Calculated properties

MACE-MPA-0 (machine-learned potential) run on SnEuO2S in P4/mmm, tetragonal finished: elastic stiffness constant C44 = 30.85 GPa, Poisson's ratio (Voigt–Reuss–Hill average) = 0.261, longitudinal sound velocity vl (polycrystalline) = 4.994 km/s, aggregate shear-wave velocity VS = 2.839 km/s, Debye characteristic temperature from elastic data = 363.9 K
MACE-MPA-0 (machine-learned potential) run on Cd5SeTe4 in R3m, rhombohedral finished: elastic stiffness constant C44 = 9.99 GPa
GFN1-xTB (tight binding) run on GaIn3N4 in P3m1, trigonal finished: elastic stiffness constant C44 = 26.64 GPa, Poisson's ratio (Voigt–Reuss–Hill average) = 0.326, Vickers hardness predicted by an empirical model = 4.858 GPa, longitudinal sound velocity vl (polycrystalline) = 4.534 km/s, aggregate shear-wave velocity VS = 2.306 km/s, Debye characteristic temperature from elastic data = 304.5 K
MACE-MPA-0 (machine-learned potential) run on ZnMg4O5 in I4/m, tetragonal finished: elastic stiffness constant C44 = 123.6 GPa, Poisson's ratio (Voigt–Reuss–Hill average) = 0.229, longitudinal sound velocity vl (polycrystalline) = 8.366 km/s, aggregate shear-wave velocity VS = 4.963 km/s, Debye characteristic temperature from elastic data = 766.3 K
PET-OMat-S (machine-learned potential) run on AlMn6Ge in P4/mmm, tetragonal (remark: not the ground state; doubtful: it relaxed to a cell whose proportions differ from the given one's by over 8%) finished: elastic stiffness constant C44 = 135.4 GPa, Poisson's ratio (Voigt–Reuss–Hill average) = 0.293, longitudinal sound velocity vl (polycrystalline) = 5.746 km/s, aggregate shear-wave velocity VS = 3.111 km/s, Debye characteristic temperature from elastic data = 449.2 K
PET-OMat-S (machine-learned potential) run on InAg2Au in P3m1, trigonal finished: elastic stiffness constant C44 = 28.46 GPa, Poisson's ratio (Voigt–Reuss–Hill average) = 0.406, longitudinal sound velocity vl (polycrystalline) = 2.752 km/s, aggregate shear-wave velocity VS = 1.093 km/s, Debye characteristic temperature from elastic data = 136.6 K
PBEsol+D3(BJ) run on Hg2SeS in P-4m2 finished: elastic stiffness constant C44 = 17.45 GPa, Poisson's ratio (Voigt–Reuss–Hill average) = 0.404, longitudinal sound velocity vl (polycrystalline) = 3.105 km/s, aggregate shear-wave velocity VS = 1.246 km/s, Debye characteristic temperature from elastic data = 141.0 K
MACE-MPA-0 (machine-learned potential) run on Al7Cu3Ni4 in P3m1, trigonal finished: elastic stiffness constant C44 = 13.18 GPa, Poisson's ratio (Voigt–Reuss–Hill average) = 0.388, longitudinal sound velocity vl (polycrystalline) = 5.260 km/s, aggregate shear-wave velocity VS = 2.247 km/s, Debye characteristic temperature from elastic data = 316.1 K
MACE-MPA-0 (machine-learned potential) run on AlAgAu2Li4 in R-3m, rhombohedral finished: elastic stiffness constant C44 = 16.09 GPa, Poisson's ratio (Voigt–Reuss–Hill average) = 0.364, longitudinal sound velocity vl (polycrystalline) = 3.117 km/s, aggregate shear-wave velocity VS = 1.441 km/s, Debye characteristic temperature from elastic data = 195.3 K
Stillinger-Weber (force field) run on Cd2SeTe in R3m, rhombohedral, constrained to the Hg2SeTe lattice finished: elastic stiffness constant C44 = 22.46 GPa, Poisson's ratio (Voigt–Reuss–Hill average) = 0.280, longitudinal sound velocity vl (polycrystalline) = 3.697 km/s, aggregate shear-wave velocity VS = 2.044 km/s, Debye characteristic temperature from elastic data = 216.2 K
PET-OMat-S (machine-learned potential) run on BiInCuAu in P3m1, trigonal finished: elastic stiffness constant C44 = 24.78 GPa, Poisson's ratio (Voigt–Reuss–Hill average) = 0.381, longitudinal sound velocity vl (polycrystalline) = 2.957 km/s, aggregate shear-wave velocity VS = 1.298 km/s, Debye characteristic temperature from elastic data = 154.3 K
MACE-MPA-0 (machine-learned potential) run on Sn2Ge7Pb3 in P3m1, trigonal finished: elastic stiffness constant C44 = 10.65 GPa, Poisson's ratio (Voigt–Reuss–Hill average) = 0.358, longitudinal sound velocity vl (polycrystalline) = 3.076 km/s, aggregate shear-wave velocity VS = 1.447 km/s, Debye characteristic temperature from elastic data = 156.7 K
PET-OMat-S (machine-learned potential) run on SrAs2O6 in P-31m, trigonal finished: elastic stiffness constant C44 = 39.84 GPa, Poisson's ratio (Voigt–Reuss–Hill average) = 0.282, longitudinal sound velocity vl (polycrystalline) = 6.234 km/s, aggregate shear-wave velocity VS = 3.434 km/s, Debye characteristic temperature from elastic data = 484.8 K
PET-OMat-S (machine-learned potential) run on HgCd3S3Se in P3m1 finished: elastic stiffness constant C44 = 15.05 GPa, Poisson's ratio (Voigt–Reuss–Hill average) = 0.348, longitudinal sound velocity vl (polycrystalline) = 3.655 km/s, aggregate shear-wave velocity VS = 1.764 km/s, Debye characteristic temperature from elastic data = 196.2 K
PET-OMat-S (machine-learned potential) run on Al2Co in P-3m1, trigonal finished: elastic stiffness constant C44 = 47.23 GPa, Poisson's ratio (Voigt–Reuss–Hill average) = 0.307, longitudinal sound velocity vl (polycrystalline) = 6.343 km/s, aggregate shear-wave velocity VS = 3.344 km/s, Debye characteristic temperature from elastic data = 465.8 K
PBE+D3(BJ) run on magnesium tin nitride in P3m1, trigonal (remark: doubtful) finished: elastic stiffness constant C44 = 42.61 GPa, Poisson's ratio (Voigt–Reuss–Hill average) = 0.299, longitudinal sound velocity vl (polycrystalline) = 6.070 km/s, aggregate shear-wave velocity VS = 3.251 km/s, Debye characteristic temperature from elastic data = 443.6 K
CHGNet 0.3.0 (machine-learned potential) run on FeRuBi2O6 in R3, rhombohedral finished: elastic stiffness constant C44 = 24.43 GPa, Poisson's ratio (Voigt–Reuss–Hill average) = 0.363, longitudinal sound velocity vl (polycrystalline) = 3.465 km/s, aggregate shear-wave velocity VS = 1.607 km/s, Debye characteristic temperature from elastic data = 228.7 K
rev-vdW-DF2 run on fcc silver finished: elastic stiffness constant C44 = 46.45 GPa, Poisson's ratio (Voigt–Reuss–Hill average) = 0.363, longitudinal sound velocity vl (polycrystalline) = 3.698 km/s, aggregate shear-wave velocity VS = 1.714 km/s, Debye characteristic temperature from elastic data = 221.4 K; vs experiment: C44 = 46.1 GPa (fcc, 298 K), Poisson's ratio = 0.38 (fcc), longitudinal speed of sound = 3.636 km/s (298 K), transverse speed of sound = 1.61 km/s (polycrystal, 295 K), Debye temperature = 215 K (representative value)
SevenNet-0 (machine-learned potential) run on Fe4ZnCaO8 in R3m, rhombohedral finished: elastic stiffness constant C44 = 44.06 GPa, Poisson's ratio (Voigt–Reuss–Hill average) = 0.327, longitudinal sound velocity vl (polycrystalline) = 6.675 km/s, aggregate shear-wave velocity VS = 3.381 km/s, Debye characteristic temperature from elastic data = 495.5 K
CHGNet 0.3.0 (machine-learned potential) run on δ-tungsten mononitride finished: elastic stiffness constant C44 = 69.87 GPa, Poisson's ratio (Voigt–Reuss–Hill average) = 0.401, longitudinal sound velocity vl (polycrystalline) = 5.254 km/s, aggregate shear-wave velocity VS = 2.138 km/s, Debye characteristic temperature from elastic data = 330.2 K
PET-OMat-S (machine-learned potential) run on PdFePt3Ni3 in P-4m2 finished: elastic stiffness constant C44 = 96.30 GPa, Poisson's ratio (Voigt–Reuss–Hill average) = 0.323, longitudinal sound velocity vl (polycrystalline) = 4.549 km/s, aggregate shear-wave velocity VS = 2.325 km/s, Debye characteristic temperature from elastic data = 326.2 K
PET-OMAD-S (machine-learned potential) run on HfSiC2 in P63mc, hexagonal finished: elastic stiffness constant C44 = 33.59 GPa, Poisson's ratio (Voigt–Reuss–Hill average) = 0.349, longitudinal sound velocity vl (polycrystalline) = 5.762 km/s, aggregate shear-wave velocity VS = 2.776 km/s, Debye characteristic temperature from elastic data = 394.6 K
MACE-MPA-0 (machine-learned potential) run on TiCo6Ge3Si3 in P3m1 finished: elastic stiffness constant C44 = 81.08 GPa, Poisson's ratio (Voigt–Reuss–Hill average) = 0.291, longitudinal sound velocity vl (polycrystalline) = 6.630 km/s, aggregate shear-wave velocity VS = 3.600 km/s, Debye characteristic temperature from elastic data = 515.2 K
PET-MAD-S 1.6 (machine-learned potential) run on In3NP2 in P3m1, trigonal finished: elastic stiffness constant C44 = 28.97 GPa, Poisson's ratio (Voigt–Reuss–Hill average) = 0.312, Vickers hardness predicted by an empirical model = 5.150 GPa, longitudinal sound velocity vl (polycrystalline) = 4.871 km/s, aggregate shear-wave velocity VS = 2.544 km/s, Debye characteristic temperature from elastic data = 302.0 K
PBE+D3(BJ) run on InBa2SbO6 in P4/mmm, tetragonal finished: elastic stiffness constant C44 = 66.05 GPa, Poisson's ratio (Voigt–Reuss–Hill average) = 0.234, longitudinal sound velocity vl (polycrystalline) = 5.748 km/s, aggregate shear-wave velocity VS = 3.388 km/s, Debye characteristic temperature from elastic data = 453.1 K
PET-MAD-S 1.6 (machine-learned potential) run on Al2YN3 in P-3m1, trigonal finished: elastic stiffness constant C44 = 138.1 GPa, Poisson's ratio (Voigt–Reuss–Hill average) = 0.231, longitudinal sound velocity vl (polycrystalline) = 8.861 km/s, aggregate shear-wave velocity VS = 5.239 km/s, Debye characteristic temperature from elastic data = 793.6 K
PET-OMAD-S (machine-learned potential) run on In4Ga3Sb7 in R3m, R3m order with 29% unlike pairs finished: elastic stiffness constant C44 = 20.16 GPa
MACE-MPA-0 (machine-learned potential) run on MnGeSeTe in R3m, rhombohedral (remark: not the ground state) finished: elastic stiffness constant C44 = 13.11 GPa, Poisson's ratio (Voigt–Reuss–Hill average) = 0.324, longitudinal sound velocity vl (polycrystalline) = 3.386 km/s, aggregate shear-wave velocity VS = 1.729 km/s, Debye characteristic temperature from elastic data = 200.1 K
DFT (PBEsol) run on Al2RhRu in Fm-3m, cubic finished: elastic stiffness constant C44 = 125.4 GPa, Poisson's ratio (Voigt–Reuss–Hill average) = 0.255, longitudinal sound velocity vl (polycrystalline) = 6.888 km/s, aggregate shear-wave velocity VS = 3.948 km/s, Debye characteristic temperature from elastic data = 554.0 K
EAM (force field) run on Ni3Co3Fe2 in P-4m2, tetragonal finished: elastic stiffness constant C44 = 107.3 GPa, Poisson's ratio (Voigt–Reuss–Hill average) = 0.333, longitudinal sound velocity vl (polycrystalline) = 5.278 km/s, aggregate shear-wave velocity VS = 2.644 km/s, Debye characteristic temperature from elastic data = 394.9 K
MACE-MPA-0 (machine-learned potential) run on Hf2AgLaO6 in P4/mmm, tetragonal finished: elastic stiffness constant C44 = 63.84 GPa, Poisson's ratio (Voigt–Reuss–Hill average) = 0.316, longitudinal sound velocity vl (polycrystalline) = 5.804 km/s, aggregate shear-wave velocity VS = 3.008 km/s, Debye characteristic temperature from elastic data = 417.3 K
PET-OMAD-S (machine-learned potential) run on GeSi9 in R3m, rhombohedral finished: elastic stiffness constant C44 = 44.31 GPa, Poisson's ratio (Voigt–Reuss–Hill average) = 0.258, Vickers hardness predicted by an empirical model = 7.466 GPa, longitudinal sound velocity vl (polycrystalline) = 7.539 km/s, aggregate shear-wave velocity VS = 4.306 km/s, Debye characteristic temperature from elastic data = 522.5 K